Computed values

* La$_2$CdSi (space group Fm$\bar{3}$m): PBEsol elastic stiffness constant C$_{44}$ 34.77 GPa, free-carrier plasma energy averaged over all directions 3.613 eV, ρ × λ (directional average) 19.14 10⁻¹⁶ Ω m², polycrystalline Poisson's ratio ν (Hill average) 0.333, polycrystalline longitudinal sound velocity 3.726 km s⁻¹, shear sound speed (polycrystalline) 1.864 km s⁻¹
* Ta$_4$Rh$_3$ (space group P6/mmm): PET-OMat-S (machine-learned potential) elastic stiffness constant C$_{44}$ 62.81 GPa, polycrystalline Poisson's ratio ν (Hill average) 0.289, polycrystalline longitudinal sound velocity 4.971 km s⁻¹, shear sound speed (polycrystalline) 2.709 km s⁻¹, θ$_D$ from the mean sound velocity 353.5 K
* AuGeBi (space group P3m1): PET-OMat-S (machine-learned potential) (remark: doubtful: it relaxed to a cell whose proportions differ from the given one's by over 8%) elastic stiffness constant C$_{44}$ 6.36 GPa, polycrystalline Poisson's ratio ν (Hill average) 0.426, polycrystalline longitudinal sound velocity 2.249 km s⁻¹, shear sound speed (polycrystalline) 0.809 km s⁻¹, θ$_D$ from the mean sound velocity 94.40 K
* yttrium oxide (space group R$\bar{3}$c): r²SCAN elastic stiffness constant C$_{44}$ 68.35 GPa, highest Γ-point phonon frequency of the simulation cell 585.9 1/cm, polycrystalline Poisson's ratio ν (Hill average) 0.304, polycrystalline longitudinal sound velocity 6.790 km s⁻¹, shear sound speed (polycrystalline) 3.601 km s⁻¹, θ$_D$ from the mean sound velocity 490.6 K; vs measured: Y2O3 (Ia-3): longitudinal speed of sound 6.876 km/s (polycrystal, 99.99% dense, ultrasonic pulse-echo); Y2O3 (cubic, Ia-3): Poisson's ratio 0.3 (293 to 1273 K), transverse speed of sound 3.609 km/s (polycrystal, 298 K, resonance), Debye temperature 465 K (single crystal)
* Ga$_7$P$_2$AsSb$_4$ (space group R3m): PET-OMAD-S (machine-learned potential) elastic stiffness constant C$_{44}$ 27.16 GPa, polycrystalline Poisson's ratio ν (Hill average) 0.273, empirically estimated Vickers hardness 4.580 GPa, polycrystalline longitudinal sound velocity 4.300 km s⁻¹, shear sound speed (polycrystalline) 2.404 km s⁻¹, θ$_D$ from the mean sound velocity 272.0 K
* HfZn3 (space group Pm-3m), on the lattice of NbZn3: LDA elastic stiffness constant C$_{44}$ 106.8 GPa, polycrystalline Poisson's ratio ν (Hill average) 0.326, polycrystalline longitudinal sound velocity 4.854 km s⁻¹, shear sound speed (polycrystalline) 2.464 km s⁻¹, θ$_D$ from the mean sound velocity 339.6 K
* GePb$_2$C$_2$Sn (space group P3m1): PET-OMat-S (machine-learned potential) elastic stiffness constant C$_{44}$ 2.92 GPa, polycrystalline Poisson's ratio ν (Hill average) 0.384
* Ta2W2Nb (space group I4mm): MACE-MPA-0 (machine-learned potential) elastic stiffness constant C$_{44}$ 52.94 GPa, polycrystalline Poisson's ratio ν (Hill average) 0.366, polycrystalline longitudinal sound velocity 4.766 km s⁻¹, shear sound speed (polycrystalline) 2.191 km s⁻¹, θ$_D$ from the mean sound velocity 284.1 K
* AgAl2AsTe2 (space group I-4m2): PET-MAD-S 1.6 (machine-learned potential) elastic stiffness constant C$_{44}$ 25.24 GPa, polycrystalline Poisson's ratio ν (Hill average) 0.317, polycrystalline longitudinal sound velocity 4.072 km s⁻¹, shear sound speed (polycrystalline) 2.110 km s⁻¹, θ$_D$ from the mean sound velocity 231.6 K
* RbCu$_4$P$_3$ (space group R$\bar{3}$m): MACE-MPA-0 (machine-learned potential) elastic stiffness constant C$_{44}$ 25.87 GPa, polycrystalline Poisson's ratio ν (Hill average) 0.298, polycrystalline longitudinal sound velocity 4.447 km s⁻¹, shear sound speed (polycrystalline) 2.386 km s⁻¹, θ$_D$ from the mean sound velocity 299.9 K
* Al$_5$P$_4$As (space group I$\bar{4}$m2): GFN1-xTB (tight binding) elastic stiffness constant C$_{44}$ 46.95 GPa, polycrystalline Poisson's ratio ν (Hill average) 0.278, empirically estimated Vickers hardness 5.448 GPa, polycrystalline longitudinal sound velocity 6.742 km s⁻¹, shear sound speed (polycrystalline) 3.739 km s⁻¹, θ$_D$ from the mean sound velocity 446.1 K
* AuBiS$_2$ (space group R$\bar{3}$m): PET-OMAD-S (machine-learned potential) elastic stiffness constant C$_{44}$ 3.06 GPa, polycrystalline Poisson's ratio ν (Hill average) 0.432, polycrystalline longitudinal sound velocity 2.914 km s⁻¹, shear sound speed (polycrystalline) 1.009 km s⁻¹, θ$_D$ from the mean sound velocity 112.4 K
* CsBiS2 (space group R-3m): MACE-MPA-0 (machine-learned potential) elastic stiffness constant C$_{44}$ 18.77 GPa, polycrystalline Poisson's ratio ν (Hill average) 0.277, polycrystalline longitudinal sound velocity 3.330 km s⁻¹, shear sound speed (polycrystalline) 1.850 km s⁻¹, θ$_D$ from the mean sound velocity 193.8 K
* MgAs$_2$ (space group I4$_1$22): PET-OMAD-S (machine-learned potential) elastic stiffness constant C$_{44}$ 20.87 GPa, polycrystalline Poisson's ratio ν (Hill average) 0.328
* SrAgPt2Sn (space group I-4m2): PET-MAD-S 1.6 (machine-learned potential) elastic stiffness constant C$_{44}$ 25.41 GPa, polycrystalline Poisson's ratio ν (Hill average) 0.387, polycrystalline longitudinal sound velocity 3.402 km s⁻¹, shear sound speed (polycrystalline) 1.463 km s⁻¹, θ$_D$ from the mean sound velocity 174.9 K
* Nb$_4$CN$_3$ (space group P$\bar{3}$m1): PET-OMat-S (machine-learned potential) elastic stiffness constant C$_{44}$ 145.6 GPa, polycrystalline Poisson's ratio ν (Hill average) 0.282, polycrystalline longitudinal sound velocity 8.070 km s⁻¹, shear sound speed (polycrystalline) 4.447 km s⁻¹, θ$_D$ from the mean sound velocity 663.0 K
* SbAsP$_6$ (space group R3): LDA elastic stiffness constant C$_{44}$ 41.39 GPa, highest Γ-point phonon frequency of the simulation cell 399.7 1/cm, polycrystalline Poisson's ratio ν (Hill average) 0.315, polycrystalline longitudinal sound velocity 4.181 km s⁻¹, shear sound speed (polycrystalline) 2.173 km s⁻¹, θ$_D$ from the mean sound velocity 265.2 K
* Zr$_2$TiAg (space group P4/mmm): PET-MAD-S 1.6 (machine-learned potential) (remark: doubtful: it relaxed to a cell whose proportions differ from the given one's by over 8%) elastic stiffness constant C$_{44}$ 61.47 GPa, polycrystalline Poisson's ratio ν (Hill average) 0.361, polycrystalline longitudinal sound velocity 4.423 km s⁻¹, shear sound speed (polycrystalline) 2.063 km s⁻¹, θ$_D$ from the mean sound velocity 253.2 K
* Hf$_4$AuGaN$_2$ (space group P$\bar{6}$m2): PET-MAD-S 1.6 (machine-learned potential) elastic stiffness constant C$_{44}$ 91.45 GPa, polycrystalline Poisson's ratio ν (Hill average) 0.261, polycrystalline longitudinal sound velocity 4.553 km s⁻¹, shear sound speed (polycrystalline) 2.589 km s⁻¹, θ$_D$ from the mean sound velocity 342.7 K
* Ru4RhAl (space group P-6m2): PET-MAD-S 1.6 (machine-learned potential) elastic stiffness constant C$_{44}$ 107.3 GPa, polycrystalline Poisson's ratio ν (Hill average) 0.268, polycrystalline longitudinal sound velocity 6.120 km s⁻¹, shear sound speed (polycrystalline) 3.446 km s⁻¹, θ$_D$ from the mean sound velocity 477.9 K
* rhombohedral ordered Ba0.5Sr0.5SeO3 (space group R-3, No. 148): MACE-MPA-0+D3(BJ) (machine-learned potential) elastic stiffness constant C$_{44}$ 21.84 GPa, polycrystalline Poisson's ratio ν (Hill average) 0.325, polycrystalline longitudinal sound velocity 4.172 km s⁻¹, shear sound speed (polycrystalline) 2.123 km s⁻¹, θ$_D$ from the mean sound velocity 269.2 K
* Sn$_3$Ge$_3$N$_8$ (space group R$\bar{3}$m): PET-MAD-S 1.6 (machine-learned potential) elastic stiffness constant C$_{44}$ 108.5 GPa, polycrystalline Poisson's ratio ν (Hill average) 0.254, empirically estimated Vickers hardness 18.00 GPa, polycrystalline longitudinal sound velocity 7.156 km s⁻¹, shear sound speed (polycrystalline) 4.109 km s⁻¹, θ$_D$ from the mean sound velocity 601.6 K
* InHf2Ti (space group P4/mmm): PET-MAD-S 1.6 (machine-learned potential) elastic stiffness constant C$_{44}$ 71.55 GPa, polycrystalline Poisson's ratio ν (Hill average) 0.283, polycrystalline longitudinal sound velocity 3.875 km s⁻¹, shear sound speed (polycrystalline) 2.131 km s⁻¹, θ$_D$ from the mean sound velocity 257.6 K
* MgRhCuSn (space group F$\bar{4}$3m): PBEsol elastic stiffness constant C$_{44}$ 75.33 GPa, free-carrier plasma energy averaged over all directions 6.701 eV, ρ × λ (directional average) 8.987 10⁻¹⁶ Ω m², polycrystalline Poisson's ratio ν (Hill average) 0.374